Simulation summary

gray selenium, pressure: 2 GPa / HSE06@PBE / calculated electronic band gap 1.14 eV [observed: Se (gray, helical chains, P3121) at ambient pressure: band gap = 1.84 eV]
LiAlO2 (space group P41212) / HSEsol / calculated electronic band gap 6.37 eV
2H-tungsten diselenide, +1.5% shear deformation between [11̄00] and [0001] / GFN1-xTB (tight binding) / calculated electronic band gap 1.35 eV [observed: unstrained WSe2 (P63/mmc): band gap = 1.35 eV (295 K, optical absorption and photoresponse)]
Ti4AlGeC2 (space group P-6m2), +1.2% biaxial strain in the (0001) plane / PBE / calculated electronic band gap 0.00 eV